Task: estimate the r²SCAN result for lead on the gallium site in Ti2ZnGa [P4/mmm] (1 in 8).
Answer: lattice constant a 4.002 Å, lattice constant c 3.899 Å, mean distance from the doped site to its 12 nearest neighbours 2.878 Å and change in volume per atom 1.971 %

Task: estimate the DFT-LDA result for Mo2Al [P-3m1] (remark: doubtful: it includes the strain energy of another functional's geometry).
Answer: formation energy -0.1 eV/atom

Task: estimate the PET-OMat-S (machine-learned potential) result for Cd substituting for Cu (site 1 of 3) in La2AuCu4Sn3 [C222] (1 in 12).
Answer: substitution energy 0.3 eV

Task: estimate the r2SCAN+D3(BJ) result for a two-dimensional crystal of ScTeI [P3m1] (1 layer).
Answer: cleavage energy 0.3 J/m2

Task: estimate the GGA-PBEsol result for Ru5Ni5IrCo [Imm2].
Answer: net magnetic moment 0.2 μB/atom

Q: What does GGA-PBEsol give for the (001) surface of Hf5Bi4 [I4/m] (5.7 Å film)?
A: The density of states within about 0.2 eV of the Fermi level is 1.290 states/eV per atom.

Task: estimate the rev-vdW-DF2 result for a two-dimensional crystal of Ta2Mo3S5Se5 [Cm] (2 layers) (remark: doubtful).
Answer: work function 5.6 eV

Q: What does HSE give for TaIr2RuSi2 [I4mm]?
A: The highest zone-centre vibration of the computed cell is 471.2 cm⁻¹ and the energy of mixing from TaRu3Si2 and TaIr3Si2 in the P4/mmm structure is -116.8 meV/atom.

Q: What does GGA-PBEsol give for Ta5Ti2C7 [R-3m]?
A: The elastic constant C33 is 554.0 GPa, the elastic constant C44 is 249.3 GPa and the Poisson's ratio (Hill average) is 0.223.

Q: What does HSE give for a (11-20) slab of rubidium hexafluororuthenate(V) [R-3m] (11.7 Å film)?
A: The calculated band gap is 3.5 eV.

Task: estimate the r2SCAN+SOC result for Sr substituting for Ba (5-fold site) in Ba5Al5Si [P-6m2] (1 in 15).
Answer: density of states within about 0.4 eV of the Fermi level 0.414 states/eV per atom

Q: What does SOGGA give for the YPtAu2 (100) surface [I4/mmm] (6.1 Å film) (remark: doubtful: it includes the strain energy of another functional's geometry)?
A: The surface energy is 1.7 J/m2.

Q: What does HSE give for arsenic on the tellurium site in Rb2KTeH [P4/mmm] (1 in 8)?
A: The substitution energy is 2.8 eV.

Q: What does r²SCAN give for ErAuSn [P6_3mc]?
A: The formation energy is -0.9 eV/atom.

Q: What does HSE06+D3(BJ) give for titanium on the niobium site in PdNb2S6 [C2/m] (1 in 6)?
A: The density of states within about 0.4 eV of the Fermi level is 0.117 states/eV per atom.

Task: estimate the r²SCAN result for RuFeTe4 [P2/m].
Answer: lattice constant a 5.299 Å, lattice constant b 3.960 Å and lattice constant c 6.347 Å

Q: What does r²SCAN give for the (10-10) surface of EuHgPb [P63mc] (4.3 Å film)?
A: The work function is 3.7 eV.

Q: What does PET-OMAD-S (machine-learned potential) give for Nb3IrPt2 [P4/mmm]?
A: The shear modulus (Hill average) is 109.6 GPa, the Young's modulus (Hill average) is 283.7 GPa, the elastic constant C11 is 402.6 GPa, the elastic constant C12 is 95.19 GPa, the elastic constant C13 is 177.4 GPa and the elastic constant C33 is 366.8 GPa.

Task: estimate the PET-OMat-S (machine-learned potential) result for the trititanium aluminide (001) surface [Pmmn] (10.1 Å film).
Answer: surface energy 1.8 J/m2

Task: estimate the r2SCAN+SOC result for the (110) surface of Ti2MoCu [P4/mmm] (4.5 Å film).
Answer: density of states within about 0.2 eV of the Fermi level 0.931 states/eV per atom

Task: estimate the PET-OMat-S (machine-learned potential) result for Sr5Pt2Sn [I4/mcm].
Answer: formation energy -0.7 eV/atom

Task: estimate the PET-OMat-S (machine-learned potential) result for Co4Ni3Pt3 [Cmmm].
Answer: shear modulus (Hill average) 93.18 GPa, Young's modulus (Hill average) 238.2 GPa, highest zone-centre vibration of the computed cell 249.0 cm⁻¹, energy of mixing from Co2Pt3 and Co2Ni3 in the I4/mmm structure -32.53 meV/atom, Poisson's ratio (Hill average) 0.278 and longitudinal speed of sound in a polycrystal 4.765 km/s

In the lab, TiIrGe (Pnma) shows a Debye temperature of 399 K (polycrystal, calorimetric, T^3 term of low-temperature specific heat).
Q: What does HSE give for TiIrGe [P-6m2]?
A: The elastic constant C33 is 379.0 GPa, the elastic constant C44 is 64.68 GPa, the Poisson's ratio (Hill average) is 0.322, the longitudinal speed of sound in a polycrystal is 5.376 km/s, the transverse speed of sound in a polycrystal is 2.753 km/s and the elastic Debye temperature is 373.9 K.

Task: estimate the GGA-PBEsol result for Sc3AsSe [P21/m].
Answer: volume 21 Å³/atom

Task: estimate the HSE result for Ta substituting for Ti in ZrTiIr2Co2Zn2 [P-4m2] (1 in 4) (remark: doubtful: the average over energy may be far from the value at the Fermi level itself, and can even change the other way).
Answer: density of states within about 0.4 eV of the Fermi level 0.296 states/eV per atom

Q: What does GGA-PBEsol give for neutral interstitial hydrogen in MgZrGe2O7 [C2] (33-atom cell, from the pure elements)?
A: The formation energy is 2.3 eV.

Task: estimate the mBEEF result for the HfSn2GeO8 (001) surface [Immm] (10.0 Å film).
Answer: electron affinity 5.9 eV

Q: What does N12-SX give for a (110) film of Na2LiCoH6 (about 7 Å thick)?
A: The calculated band gap is 4.1 eV.

Q: What does SevenNet-l3i5+D3(BJ) (machine-learned potential) give for a neutral K interstitial in KGeF3 [P21/m] (30-atom cell, from the pure elements)?
A: The formation energy is -0.9 eV.

Task: estimate the HSE result for the Mg5Ga4Al4 (110) surface [I4/m] (7.7 Å film) (remark: doubtful).
Answer: density of states within about 0.2 eV of the Fermi level 0.291 states/eV per atom

Q: What does GGA-PBEsol give for the Pb6Se5 (010) surface [C2/m] (12.6 Å film)?
A: The electron affinity is 4.3 eV.

Q: What does mBEEF give for the AcCN2F (010) surface [P2_1/m] (8.2 Å film)?
A: The ionization energy is 5.1 eV.